Comparing methods with experiment: longitudinal speed of sound

cubic perovskite KZnF3: calculated: PBE 5.497 km/s; r2SCAN 5.84 km/s; PBEsol 5.681 km/s; PET-OMat-S (machine-learned potential) 5.47 km/s; LDA 5.968 km/s | measured: 5.733 km/s (cubic perovskite, 295 K, isotropic Hill average of measured single-crystal elastic constants, ultrasonic pulse)
ZnSnSb2 (I-42d): calculated: PET-MAD-S 1.6 (machine-learned potential) 3.688 km/s; MACE-MPA-0 (machine-learned potential) 3.461 km/s; LDA 3.826 km/s; PBEsol 3.714 km/s; PBE 3.622 km/s | measured: 4.028 km/s (polycrystal, 295 K, ultrasonic pulse echo); 4.03 km/s (corrected for porosity, at room temperature, by ultrasonic pulse echo, on a sintered polycrystal of 85% density)
hcp Sc (P63/mmc): calculated: PBEsol 5.72 km/s; r2SCAN+D4 5.99 km/s; LDA 5.79 km/s; PBE 5.65 km/s; r2SCAN 5.558 km/s | measured: 5.57 km/s
wurtzite ZnO (P63mc): calculated: HSE06 6.052 km/s; LDA 6.012 km/s; r2SCAN 6.002 km/s; PBE 5.812 km/s; PBEsol 5.903 km/s | measured: 5.96 km/s (Voigt-Reuss-Hill average of measured elastic constants); 6400 m/s, or 6.4 km/s (hexagonal, point group 6mm, single crystal, extensional mode); 6340 m/s, or 6.34 km/s; 6.33 km/s
RbCaF3 (Pm-3m): calculated: LDA 5.369 km/s; r2SCAN 5.25 km/s; PBEsol 5.138 km/s; PBE 4.996 km/s; PET-MAD-S 1.6+D3(BJ) (machine-learned potential) 5.138 km/s | measured: 5.028 km/s (perovskite, 298 K, Hill average of measured single-crystal constants, ultrasonic pulse)
Cu (Fm-3m): calculated: r2SCAN 5.1 km/s; PBEsol 5.125 km/s; CHGNet 0.3.0 (machine-learned potential) 4.879 km/s; PBE 4.847 km/s; SCAN 5.05 km/s | measured: 4800 m/s, or 4.8 km/s (298 K, approximate typical value); 4.6 km/s (plate (bulk) velocity); 4759 m/s, or 4.759 km/s (fcc, bulk waves); 5.01 km/s (approximate)
perovskite KCoF3 (Pm-3m): calculated: r2SCAN+U 5.93 km/s | measured: 5.752 km/s (cubic perovskite, 298 K, isotropic Hill average of measured single-crystal elastic constants, ultrasonic pulse); 5.786 km/s (cubic perovskite, 298 K, isotropic Hill average of measured single-crystal elastic constants, ultrasonic pulse)
CaMgSi2O6 (C2/c): calculated: r2SCAN 7.1 km/s | measured: 7.84 km/s (pyroxene (diopside)); 7700 m/s, or 7.7 km/s (diopside, 298 K, average over crystal directions); 7800 m/s, or 7.8 km/s (diopside, isotropic average, natural mineral); 8.06 km/s (diopside, 298 K, Voigt-Reuss-Hill average)
perovskite KMgF3 (Pm-3m): calculated: LDA 6.947 km/s; r2SCAN 6.889 km/s; PBEsol 6.576 km/s; SevenNet-l3i5 (machine-learned potential) 6.412 km/s; PBE 6.423 km/s | measured: 6.683 km/s (perovskite, single crystal, 298 K, Hill average of single-crystal constants, ultrasonic pulse); 6.669 km/s (cubic perovskite, 293 K, Hill average of single-crystal elastic constants, ultrasonic pulse); 6.62 km/s (perovskite structure, polycrystal)
cubic KMnF3: calculated: SevenNet-0 (machine-learned potential) 5.274 km/s; r2SCAN 5.756 km/s; PET-OMat-S (machine-learned potential) 5.507 km/s; PBEsol 5.57 km/s; PBE 5.422 km/s | measured: 5.581 km/s (perovskite, single crystal, 298 K, Hill average of single-crystal constants, ultrasonic pulse)
gamma-CuI: calculated: vdW-DF3-opt2 3.29 km/s; PBEsol 3.441 km/s; LDA 3.599 km/s; PBE 3.227 km/s; r2SCAN 3.36 km/s | measured: 2.797 km/s (zincblende, single crystal, 300 K, Hill average of single-crystal constants, ultrasonic pulse)
B1 RbF: calculated: rev-vdW-DF2 3.55 km/s; r2SCAN 3.56 km/s; PBEsol 3.504 km/s; PBE+D3(BJ) 3.479 km/s; PBE 3.415 km/s | measured: 3.42 km/s (rock salt, polycrystal); 3.416 km/s (rock salt, 295 K, Hill average of single-crystal constants, ultrasonic pulse)